Computed values

RbPbSbBr6 [P312]; HSE06; calculated band gap 3.38 eV
PbSnSSe [P2_1/m]; HSE06; calculated band gap 0.91 eV
CaGaAlS4 [Cmcm]; LDA; calculated band gap 1.35 eV
MgZn2In2O6 [R3m], (11-20) biaxial strain, ε∥ = +2%, ε⊥ = 0; PBEsol; calculated band gap 0.93 eV
MgCd5Se4Te2 [P31m]; B3PW91; calculated band gap 1.92 eV
PbSi4C5 [I-4]; mBJ; calculated band gap 2.79 eV
In3N2As [P3m1]; r2SCAN-L; calculated band gap 0.00 eV
LiAgCu [P3m1], using the PdAgCu cell parameters; PBEsol; calculated band gap 0.00 eV
C54 TiSi2 [Fddd], uniaxial strain ε = +2.4% along [001]; HSE06; calculated band gap 0.00 eV; vs measured: unstrained TiSi2 (face-centred orthorhombic, Fddd): band gap 0 eV (a metal, no gap)
Ba3V2O8 [R-3m]; LDA; calculated band gap 3.75 eV; vs measured: optical gap 4.0 eV (rhombohedral, fundamental absorption boundary, optical absorption)
MoPtNi2 [I4/mmm]; HISS; calculated band gap 0.00 eV
BeMn2O8 [P-3m1]; HSE06+D3; calculated band gap 2.56 eV
W2GaC [R3m], using the V2GaC cell parameters; HSE06; calculated band gap 0.00 eV
orthorhombic YInO3; HISS+SOC; calculated band gap 5.34 eV; vs measured: YInO3 (P63cm): band gap 3.8 eV (powder, diffuse reflectance edge)
CuHg2GaS4 [I-42m]; HSEsol; calculated band gap 1.09 eV
K4BeP2 [R-3m]; HSE06; calculated band gap 1.96 eV
AlBNP [P3m1], (0001) biaxial strain, ε∥ = +1.5%, ε⊥ = 0; HSE12s; calculated band gap 2.14 eV
CuCd [Pnma]; LDA; calculated band gap 0.00 eV
NaAsCO [R-3]; HISS+SOC; calculated band gap 2.84 eV
D022 WNi3; HSE06; calculated band gap 0.00 eV
InAlO3 [R3m]; HSE06; calculated band gap 3.91 eV
ZrRh2Cu [Fm-3m], using the NbRh2Cu cell parameters; HSE06; calculated band gap 0.00 eV
Si5CGe4 [I-4m2], external pressure of 6 GPa; r²SCAN; calculated band gap 0.00 eV
Ta7In [Fm-3m], using the Zr7In cell parameters; HSE06; calculated band gap 0.00 eV
ordered AlP0.75As0.25 [R3m], (0001) biaxial strain, ε∥ = -1.5%, ε⊥ = 0; HSE06; calculated band gap 1.89 eV
Ga2InAsSb2 [Imm2]; r2SCAN+rVV10+SOC (remark: doubtful: so small a gap may close between the k-points); calculated band gap 0.02 eV
InAl2N3 [I-4m2], -1.5% uniaxial strain along [110]; DD-r2SCANH; calculated band gap 3.42 eV
ZnGa2STe2Se [P1], (100) in-plane biaxial strain of -0.8%; HSE06; calculated band gap 1.77 eV
NbTiGe [P-62m]; HSE06; calculated band gap 0.00 eV
NaAgTe [Cmme]; DD-RSH-CAM; calculated band gap 2.91 eV
cubic MgO2; B1WC; calculated band gap 5.87 eV; vs measured: MgO2 (Pa-3): optical gap 4.41 eV (nanostructure, UV-Vis absorption)
Rb2ZrCl6 [R-3]; HSEsol; calculated band gap 4.79 eV